{"compound": "D022 Mn3Ge", "method": "DFT-r2SCAN", "bulk modulus B [GPa]": 122, "measured": "Mn3Ge (hexagonal kagome, antiferromagnetic, P63/mmc): bulk modulus = 65.9 GPa (single crystal, 300 K, resonant ultrasound spectroscopy)"}
{"compound": "GaV2O6", "space_group": "Cm", "method": "r2SCAN+U", "volume [A^3/atom]": 12.4}
{"compound": "LiCuMg6O8", "space_group": "Fm-3m", "method": "r2SCAN+U", "calculated band gap E_g [eV]": 1.22}
{"compound": "PuNi3-type ThFe3", "space_group": "R-3m", "method": "DFT-r2SCAN", "magnetocrystalline anisotropy field from self-consistent r2SCAN calculations [T]": 3.4, "hardness parameter κ from self-consistent r2SCAN calculations": 1.21, "upper bound on (BH)_max from self-consistent r2SCAN [kJ/m³]": 269, "μ_0M (r2SCAN) [T]": 1.16}